{"compound": "LiScBi", "space_group": "P4/nmm, no. 129", "method": "r2SCAN+rVV10", "V/N [Å³/atom]": 25.8}
{"compound": "TaSiSb", "space_group": "P4/nmm, no. 129", "method": "r2SCAN meta-GGA", "V/N [Å³/atom]": 18.2}
{"compound": "gallium oxide hydroxide (GaO(OH))", "space_group": "R3m, no. 160", "method": "r2SCAN meta-GGA", "V/N [Å³/atom]": 8.8, "experiment": "GaO(OH) (Pnma): volume = 8.22 Å³/atom (293 K, diffraction)"}
{"compound": "GdBi₂AuO₆", "space_group": "P2/m, no. 10", "method": "r2SCAN meta-GGA", "V/N [Å³/atom]": 15.1}
{"compound": "Rh₆Ir₄Pt", "space_group": "C2/m, no. 12", "method": "r2SCAN meta-GGA", "V/N [Å³/atom]": 14.0}
{"compound": "Ca3Cu2Si2", "space_group": "P-3m1", "method": "r2SCAN meta-GGA", "V/N [Å³/atom]": 25.1}
{"compound": "SrNiC2", "space_group": "Amm2", "method": "r2SCAN meta-GGA", "V/N [Å³/atom]": 14.0}
{"compound": "Ba₂Be₄Al₂O₉", "space_group": "P6̄2c, no. 190", "method": "r2SCAN meta-GGA", "V/N [Å³/atom]": 11.0}
{"compound": "Ba₂ZnGe₂OS₆", "space_group": "P4̄2₁m, no. 113", "method": "r2SCAN meta-GGA", "V/N [Å³/atom]": 25.1, "experiment": "volume = 24.96 Å³/atom (diffraction)"}
{"compound": "Ag2ZnCl4", "space_group": "Fd-3m", "method": "r2SCAN+rVV10", "V/N [Å³/atom]": 22.5}
{"compound": "BeNiF₆", "space_group": "P1̄, no. 2", "method": "r2SCAN+rVV10", "V/N [Å³/atom]": 12.0}
{"compound": "PaSbO₄", "space_group": "C2/c, no. 15", "method": "r2SCAN meta-GGA", "V/N [Å³/atom]": 16.4}